Computed values

antiperovskite InNSc3 | PET-OMat-S (machine-learned potential) | polycrystalline shear modulus in the Voigt-Reuss-Hill approximation: 83.41 GPa | polycrystalline Young's modulus (Hill): 197.7 GPa | elastic stiffness constant C11: 209.8 GPa | elastic stiffness constant C12: 51.85 GPa | elastic stiffness constant C44: 86.52 GPa
ordered Ga0.5Al0.5P in P3m1 | PET-MAD-S 1.6 (machine-learned potential) (remark: without LO-TO splitting) | maximum zone-center phonon frequency (no LO-TO splitting): 450 cm⁻¹
B2 CoHf in Pm-3m | DFT (PBEsol) (remark: not the ground state) | magnetic moment: 0.20 μB/atom
ordered Sn0.2Si0.8 in C2 | DFT (PBEsol) | volume: 22.4 Å^3/atom
AlGaO3 in Cm, under uniaxial strain of +1.5% in the [100] direction | DFT (PBE) | elastic strain energy: 1.055 meV atom⁻¹ | uniaxial stress (tension positive): 2.385 GPa
HgBiO2 in P4mm, at 8 GPa | PET-MAD-S 1.6 (machine-learned potential) | volume: 15.6 Å^3/atom
galena (PbS) in Fm-3m | DFT (PBEsol) | volume: 25.7 Å^3/atom; vs experiment: volume 25.98 Å³/atom (200 K, diffraction)
ordered Cs0.5Rb0.5Cl4 in Pc, +1.5% equibiaxial strain in (100), other strain components zero | DFT (PBE) | elastic strain energy: -0.893 meV atom⁻¹ | mean in-plane normal stress in the tension-positive convention: 0.188 GPa
β-Ga2O3 in C2/m, +2% (100) biaxial strain | PET-OMAD-S (machine-learned potential) | volume: 10.7 Å^3/atom; vs experiment: unstrained Ga2O3 (C2/m): volume 10.44 Å³/atom (273 K, diffraction)
As2Ni2Sr in I4/mmm, -2.4% (001) biaxial strain | MACE-MPA-0 (machine-learned potential) | volume: 18.0 Å^3/atom
NaSSbTe in Pmm2 | DFT (PBE) | mean density of states in a window of roughly ±0.4 eV centred on EF: 0.220 states/eV per atom
NbWN2Br2 in Cm | r2SCAN+rVV10 | calculated band-gap energy: 0.00 eV
Fe in I4/mmm, under uniaxial strain of +0.8% in the [100] direction | DFT (r2SCAN) | magnetic moment: 0.00 μB/atom; vs experiment: Fe (bct, I4/mmm): saturation moment per atom 2.2 μB (40 K, 0.8 nm film on MgO(001), Au capped, polarised neutron reflection)
GeHf2NbO8 in Amm2 | PET-OMat-S (machine-learned potential) | lowest zone-center optical phonon frequency (negative if imaginary): -76.80 cm⁻¹
La2O5TeTi2 in P4/mmm | MACE-MPA-0 (machine-learned potential) | elastic stiffness constant C11: 213.8 GPa | elastic stiffness constant C12: 136.9 GPa | elastic stiffness constant C13: 29.66 GPa | elastic stiffness constant C33: 144.8 GPa | elastic stiffness constant C44: -25.00 GPa
Ag3Br2I in P-3m1 | DFT (r2SCAN) | static dielectric constant κ: 14.1
AgAl2Co in P4/mmm, AFM stacking of FM (001) layers | DFT-LDA | magnetic moment: 0.00 μB/atom
Na3SbS4 in I-43m | DFT (r2SCAN) | cell length a: 7.171 Å | ρ_calc: 2.873 g cm⁻³ | mean NN distance: 2.570 Å; vs experiment: a = 7.191 Å (powder XRD)
Pd6GeSi2 in P-62m | MACE-MPA-0 (machine-learned potential) | bulk modulus K: 166 GPa
PtS2Se2Zr, 2D form | hybrid DFT (HSE06) (remark: doubtful) | CBM depth below vacuum: 4.82 eV
Ca2CuNiO6 in P4/mmm | DFT (PBE) (remark: doubtful: it includes the strain energy of another functional's geometry) | formation enthalpy: -1.32 eV/atom
Li2O2Pd in Immm, +2% (100) biaxial strain | DFT (PBE) (remark: without LO-TO splitting) | maximum zone-center phonon frequency (no LO-TO splitting): 537 cm⁻¹
ordered Al0.25In0.5Ga0.25N in Cm, sheared by +2.25% between the [010] and [100] axes | PBE0@PBE | calculated min. direct gap: 2.304 eV
CaGeHgSe3 in P-6 | DFT-LDA | electron effective mass: 1.45 m_e